Computed values

Formula; Symmetry; Functional; Average volume per atom [Å³ per atom]; experimental value
Cd12S10SeTe; P1; PET-MAD-S 1.6 (machine-learned potential); 26.3; -
orthorhombic lanthanum lutetium oxide; -; GGA-PBEsol; 14.4; -
ilmenite-type magnesium metastannate; R-3; r²SCAN; 11.2; -
AlB2-type zirconium diboride; P6/mmm; SevenNet-l3i5 (machine-learned potential); 10.4; volume 10.18 Å³/atom (diffraction)
GaHf2; I4/mcm; r²SCAN; 19.5; volume 19.74 Å³/atom (diffraction)
zircon-type lanthanum vanadate; -; PW91; 15.5; LaVO4 (P21/c): volume 13.90 Å³/atom (293 K, diffraction)
InPd3; Pm-3m; PET-MAD-S 1.6 (machine-learned potential); 16.0; -
NbTa3W4; Pmmm; DFT-LDA; 16.2; -
MoSi6Ti2; C222; PET-MAD-S 1.6 (machine-learned potential); 13.6; -
CGeSiSn; R3m; GGA-PBE; 19.0; -
CoFeNi; P3m1; EAM (force field); 11.3; -
CdLi2Sn; Fm-3m; MACE-MPA-0 (machine-learned potential); 18.9; -